First-principles data

| formula | space group | system | method | remark | result | experiment |
|---|---|---|---|---|---|---|
| fluorobenzoic acid | P2_1 | - | rVV10 | - | average electron effective mass 3.09 m0 | - |
| Mo3TaW | Cm | -3.6% biaxial strain in the (001) plane, other dimensions held | r2SCAN | - | mean density of states in a window of roughly ±0.2 eV centred on E_F 0.427 states/eV per atom; strain energy per atom 87.83 meV per atom; half-trace of the in-plane stress tensor (compression negative) -26.02 GPa | - |
| Ge2IrLaMg | I-4m2 | +2.4% uniaxial strain along [001] | BLYP | - | computed E_g 0.00 eV | - |
| Hf3In3Ti2 | Immm | - | r2SCAN | - | V/N 20.4 Å³ per atom | - |
| BiFS | P6_3mc | - | LDA (VWN) | doubtful: it includes the strain energy of another functional's geometry | E − E(Pnma) 61.28 meV per atom | - |
| S3Sb4 | R-3m | -0.5% biaxial strain in the (0001) plane | r²SCAN+D3(BJ) | - | lattice strain perpendicular to the (0001) planes 0.858 % | - |
| Nb3Mo13 | Amm2 | - | LDA | doubtful | mean density of states in a window of roughly ±0.4 eV centred on E_F 0.522 states/eV per atom | - |
| HfO4V | I4_1md | +1.5% uniaxial strain along [100], other dimensions held | PBEsol | - | magnetization M 0.17 μB/atom | - |
| KNCO | R3m | - | DD-RSH-CAM | - | computed minimum vertical band gap 9.236 eV | - |
| F3NaV | Imma | - | r2SCAN | - | largest atomic spin magnetic moment 2.612 Bohr magnetons | - |
| Ga5Mn2 | P4/mbm | +3.6% biaxial strain in the (110) plane | r2SCAN | - | mean density of states in a window of roughly ±0.4 eV centred on E_F 0.440 states/eV per atom; spin polarisation of the electronic states near the Fermi level -6.69 %; largest atomic spin magnetic moment 3.437 Bohr magnetons | unstrained Ga5Mn2 (P4/mbm): ordered moment = 1.777 μB (for Mn, neutron diffraction) |
| ClFN2Sr4 | R-3m | - | r2SCAN | doubtful | m_h* (harmonic average over directions) 2.962 m0 | - |
| SrCuMnGe2 | I-4m2 | - | SCAN | doubtful: it includes the strain energy of another functional's geometry | E_f -0.46 eV atom⁻¹ | - |
| cadmium hexafluorozirconate | P-31c | - | HSE06+BSE | - | binding energy of the first direct exciton 2.180 eV; first bright exciton energy E_X 6.016 eV; index of refraction n at a wavelength of 589 nm accounting for electron-hole attraction 1.539 | - |
| AgAu7 | Fm-3m | - | r²SCAN+rVV10 | - | V/N 17.2 Å³ per atom | - |
| Zr2PdMn3Al2 | P3m1 | -1.6% biaxial strain in the (10-10) plane | HSE06 | - | mean density of states in a window of roughly ±0.2 eV centred on E_F 0.281 states/eV per atom; spin polarisation of the electronic states near the Fermi level -4.94 %; largest atomic spin magnetic moment 4.036 Bohr magnetons | - |
| Pd2Se3 | R-3m | - | r²SCAN+rVV10 | - | V/N 18.9 Å³ per atom | - |
| Fe2GaC | P63/mmc | - | r²SCAN+SOC | not the ground state | magnetization M 0.75 μB/atom | - |
| TiAgAl3 | P3m1 | - | LDA | - | mean density of states in a window of roughly ±0.2 eV centred on E_F 0.628 states/eV per atom | - |
| Cd2O4Ti | P4_322 | - | PBEsol | - | V/N 12.9 Å³ per atom | - |
| Hf2NiPt | P2_1/m | - | PET-OMat-S (machine-learned potential) | - | E_f -0.83 eV atom⁻¹ | - |
| MnGe3S2Te2 | R-3m | - | PET-OMat-S (machine-learned potential) | - | E_f -0.16 eV atom⁻¹ | - |
| CdLaPSe | R-3m | on the lattice of LaCdPS | HSE06 | - | computed E_g 0.98 eV | - |
| Cl4KTl | I4_1/a | - | HSE06 | - | V/N 32.3 Å³ per atom | volume = 30.33 Å³/atom (diffraction) |